Computed values

We ran r²SCAN+rVV10 on La2CoNi (space group R3m) and found that its V/N is 26 A^3/atom.
We ran r²SCAN on Sc2MgHfAs4 (space group P2/m) and found that its optical dielectric constant (real part, 633 nm) is 11 and its ε_2 at 633 nm is 16.
We ran r²SCAN on Ca3CuZn8 (space group R3m) and found that its 450 nm reflectance is 71 %, its 550 nm reflectance is 70 %, its 633 nm reflectance is 69 % and its 650 nm reflectance is 70 %.
When Ca3Y3AgTe8 (space group R-3m) is calculated with r²SCAN with spin–orbit coupling, the spin-splitting energy ΔE (VB) is 0.00 meV, the spin-splitting coefficient α_VB is 0.00 eV Å, the SOC-induced conduction-band spin splitting is 0.00 meV and the CB spin-splitting coefficient α is 0.00 eV Å.
When Ag5Al2F12 (space group C2/m) is calculated with r²SCAN, the band gap pressure coefficient is 2.6 meV/GPa, the calculated band-gap deformation potential dE_g/d ln V is -0.14 eV, the calculated a_V (lowest direct gap) is -0.31 eV, the volume scaling exponent of the magnetic moment is 0.33 and the bulk modulus under hydrostatic loading is 55.1 GPa.
We ran r²SCAN on CsCdP3O9 (space group Pnma) and found that its hole mass along the b-axis is 1.2 m_e and its hole eff. mass (a direction) is 3.7 m_e.
We ran r²SCAN+rVV10 on CaLa2Y3Te6 (space group C2/m) and found that its N(E_F) with SOC is 0.56 per eV per atom.
When Y2InSn3 (space group Cmmm) is calculated with r²SCAN, the C11 is 113 GPa, the C12 is 44.0 GPa, the C13 is 51.5 GPa, the C22 is 78.0 GPa, the C23 is 43.8 GPa and the C33 is 103 GPa.
When SrAg2InAl (space group Imm2) is calculated with r²SCAN, the minimum Ag–Al interatomic distance is 2.55 Å, the minimum In–Al interatomic distance is 2.74 Å and the minimum Sr–Ag interatomic distance is 3.48 Å.
When RbLu(CO3)2 (space group C2/c) is calculated with r²SCAN, the energy above the convex hull is 0.0 meV per atom, the cohesive energy is 6.02 eV per atom and the density ρ is 4.83 g cm⁻³.
We ran r²SCAN on Fr3NaLi2(BO3)2 (space group P-1) and found that its V_zz(Na) is 1.19 ×10²¹ V/m², its Na-site field-gradient asymmetry parameter is 0.96, its magnitude of the Na quadrupole coupling constant is 2.99 MHz and its maximum sodium nuclear quadrupole resonance (NQR) frequency is 1.71 MHz.
When HfPtZn (space group Cmcm) is calculated with r²SCAN, the V/N is 17 A^3/atom.
When Mg4Ni3In8 (space group P-4m2) is calculated with r²SCAN, the hyperbolic spectral bandwidth Δ(ħω) is 0.00 eV and the absorptive part ε_2 of the interband dielectric function averaged from 800 to 2500 nm is 59.
When LaFe2Al3 (space group Cmcm) is calculated with r²SCAN, the 5d-projected electron count per La site in the occupied bands is 2.3, the E_F-referenced center of mass of the occupied La 5d partial DOS is -2.06 eV, the 4f-projected electron count per La site in the occupied bands is 0.2, the E_F-referenced center of mass of the occupied La 4f partial DOS is -1.43 eV, the 3d-projected electron count per Fe site in the occupied bands is 6.8 and the E_F-referenced center of mass of the occupied Fe 3d partial DOS is -2.31 eV.
When Sc7Mg2 (space group P-31m) is calculated with r²SCAN, the bulk modulus B_0 is 52 GPa.
When ZrTaOs (space group Imma) is calculated with r²SCAN, the electronic density of states at the Fermi level N(E_F) is 0.73 per eV per atom.
We ran r²SCAN on vysotskite (palladium monosulfide) and found that its band gap pressure coefficient is 5.3 meV/GPa, its calculated band-gap deformation potential dE_g/d ln V is -0.66 eV, its calculated a_V (lowest direct gap) is -1.05 eV and its bulk modulus under hydrostatic loading is 124 GPa.
We ran r²SCAN on Sr4CuAu3 (space group Pmm2) and found that its optical dielectric constant (real part, 633 nm) is -4.9 and its ε_2 at 633 nm is 9.0.
We ran r²SCAN+U+rVV10 on V3Si2O5(OH)4 (space group P31m) and found that its net spin moment is 0.0 Bohr magnetons per atom.
We ran r²SCAN+rVV10 on LaRhBi2 (space group C2/c) and found that its unscreened Drude plasma energy is 3.25 eV, its lowest principal unscreened plasma frequency is 2.57 eV, its lowest-energy plasmon is 13.31 eV, its total solar absorptance of an opaque surface is 46 %, its visible light transmittance of a 10 nm film is 26 % and its hyperbolic spectral bandwidth Δ(ħω) is 0.00 eV.
When CeAgAs2 (P4/nmm) is measured, the volume is 21.88 Å³/atom (diffraction). We ran r²SCAN on CeAgAs2 (space group P4/nmm) and found that its V/N is 22 A^3/atom.
We ran r²SCAN+rVV10 shifted to the HSE06 gap on WSe2 (tungsten(IV) selenide) (space group P-6m2) and found that its calculated onset energy in excess of the band gap E_g is 0.42 eV, its photon energy hν at the 10 per micron onset of direct absorption is 2.04 eV, its 589 nm absorption coefficient due to k-conserving transitions is 13 per μm and its limiting efficiency of a 0.5-micrometre-thick solar cell based on the direct absorption spectrum is 17.3 %.
We ran r²SCAN on Y4RuPd3 (space group P4/mmm) and found that its minimum Y–Ru interatomic distance is 2.95 Å and its minimum Y–Pd interatomic distance is 3.00 Å.
When IrZnIn (space group Pmmm) is calculated with r²SCAN, the 5d-projected electron count per Ir site in the occupied bands is 8.3, the E_F-referenced center of mass of the occupied Ir 5d partial DOS is -2.87 eV, the 3d-projected electron count per Zn site in the occupied bands is 10, the E_F-referenced center of mass of the occupied Zn 3d partial DOS is -7.36 eV, the 5s-projected electron count per In site in the occupied bands is 1.2 and the E_F-referenced center of mass of the occupied In 5s partial DOS is -6.61 eV.